formula, symmetry, system, method, remark, result, experiment
Sn4Cu3Au (010), #12, 6.4 Å film, DFT-LDA, -, vacuum work function 4.5 eV, -
MgO (110), -, 10.4 Å film, DFT (PBE), -, EA 2.6 eV, "MgO (rocksalt, Fm-3m): electron affinity 0.85 eV (300 K)"
InSbSe3, R3m, "sheet, 1 layer", PBE+D3(BJ), -, cleaving energy 0.4 J/m², -
ordered Ga0.125Al0.875 (11-20), #166, 5.5 Å film, DFT-LDA, -, vacuum work function 4.4 eV, -
TiN (001), -, 8.4 Å film, WC, -, DOS within ~0.2 eV of E_F 0.545 states/eV per atom, -
ordered InSe0.5S0.5 (100), #31, 4.1 Å film, SCAN, doubtful: it includes the strain energy of another functional's geometry, surface energy 0.3 J/m², -
ordered AlP0.2As0.6Sb0.2 (11-20), #160, 6.1 Å film, r2SCAN meta-GGA, -, VBM depth below vacuum 5.4 eV, -
ordered InTe0.5Se0.5, #8, "sheet, 2 layers", PBE+D3(BJ), -, cleaving energy 0.3 J/m², -
stishovite (SiO2), -, -, DFT (PBE), doubtful: it includes the strain energy of another functional's geometry, formation enthalpy -2.6 eV atom⁻¹, "formation enthalpy -874.4 kJ/mol (stishovite, 298 K)"
RuNi2CoSi8, #123, -, DFT (PBEsol), -, DOS within ~0.4 eV of E_F 0.287 states/eV per atom, -
WSSe, #160, "sheet, 2 layers", LDA (VWN), -, calculated band gap 1.0 eV, "WSSe (R3m): optical gap 1.84 eV (film, 1 layer, photoluminescence band centre)"
trigonal Te, -, "neutral single vacancy, under +1% of biaxial strain in the (0001) plane, 27-atom cell", PBE+D3(BJ), doubtful, cell spin magnetic moment 0.201 μ_B; maximum site-projected spin moment 0.028 μ_B, -
Cd3Hg2SeTe4, I-4m2, -, Stillinger-Weber (force field), -, elastic stiffness constant C44 22.40 GPa; Poisson's ratio (Hill) 0.313; polycrystalline longitudinal sound velocity 3.210 km s⁻¹; isotropic aggregate V_S 1.675 km s⁻¹; Θ_D (elastic) 174.8 K, -
NiAs-type MgTe, P63/mmc, "Bi substituting for Te, 1 in 24", r2SCAN meta-GGA, -, calculated width of the largest electronic gap close to E_F 1.039 eV; calculated occupied-unoccupied gap 0.000 eV, undoped MgTe (phase not stated): band gap 3.49 eV
SnO, #31, "sheet, 4 layers", PBEsol+D3(BJ), -, EA 3.4 eV, "SnO (P4/nmm): electron affinity 3.8 eV (printed film about 4 nm thick, UPS)"
half-Heusler NiScSb (110), #216, 10.7 Å film, DFT-LDA, -, EA 3.8 eV, -